Computed values

| Compound | Space group | Functional | Modulus of rigidity (G) [GPa] | Young's modulus [GPa] | experiment |
|---|---|---|---|---|---|
| Ni3PtAl4 | P4/mmm | r2SCAN | 65 | 174 | - |
| Rb4Bi4O11F | I4/mmm | r²SCAN+rVV10 | 80 | 194 | - |
| Mg4HgCd2ZnSb16 | I222 | r²SCAN+rVV10 | 15 | 39 | - |
| CuZnS2 | R3m | r2SCAN | 30 | 81 | - |
| Ti3MoN4 | Pm-3m | r2SCAN | 167 | 425 | - |
| Gd3Si3B | Imm2 | r2SCAN | 74 | 178 | - |
| Cr3BeN | Cmcm | r2SCAN | 119 | 270 | - |
| Zn2GeSiAs4 | I-4 | r2SCAN | 46 | 114 | - |
| Co7As | P-6m2 | r2SCAN | 69 | 185 | - |
| BaSn3S4 | Pm | r²SCAN+rVV10 | 23 | 57 | - |
| LaBeB3O7 | Pc | r2SCAN | 125 | 304 | - |
| LiAlGeSi6As2 | P3m1 | r2SCAN | 39 | 97 | - |
| Al16SiSb15 | I-43m | r2SCAN | 27 | 70 | - |
| ScHfIrPtSb2 | R3m | r2SCAN | 69 | 178 | - |
| La3Bi2Te3 | P63/mcm | r²SCAN+rVV10 | 13 | 37 | - |
| CdInPS | Pmn21 | r2SCAN | 25 | 66 | - |
| Co3BeSi4 | C2/m | r2SCAN | 94 | 243 | - |
| (SF3)(BF4) | I23 | r²SCAN+rVV10 | 2 | 5 | - |
| ZrNb3 | Fm-3m | r2SCAN | 18 | 52 | Nb0.75Zr0.25 (alloy): Young's modulus 77.2 GPa (polycrystal, 77 K, 0.25 mm wire) |
| CoBe5 | F-43m | r2SCAN | 146 | 332 | - |
| pyrite-type FeSe2 | - | r2SCAN | 108 | 251 | - |
| cuprite (Cu2O) | - | r²SCAN+U | 5 | 15 | shear modulus 10.3 GPa (Cu2O type, 293 K, Hill average from single-crystal elastic constants, ultrasonic pulse), Young's modulus 30.12 GPa (cuprite, 293 K) |
| OF | C2 | r²SCAN+rVV10 | 4 | 10 | - |
| TiV2AlC2 | P63/mmc | r2SCAN | 150 | 359 | - |
| Ag6Ge6Sb5AsSe18 | P1 | r2SCAN | 14 | 37 | - |
| Mg2CdAs2 | I41/acd | r2SCAN | 24 | 64 | - |
| PaNi4As2 | P42/mnm | r2SCAN | 59 | 159 | - |
| Ti4ZnB6 | Cmmm | r2SCAN | 198 | 454 | - |
| TmScO3 | R-3 | r2SCAN | 80 | 208 | - |
| Al2O3 | Pnnm | r2SCAN | 56 | 154 | Al2O3 (R-3c): shear modulus 163.2 GPa (295 K, Voigt-Reuss-Hill average of measured elastic constants); Al2O3 (phase not stated): Young's modulus 400 GPa (bulk value) |
| Cd2GaAsS2 | Cmc21 | r²SCAN+rVV10 | 24 | 64 | - |
| AcCd2Al2 | I4/mmm | r2SCAN | 43 | 106 | - |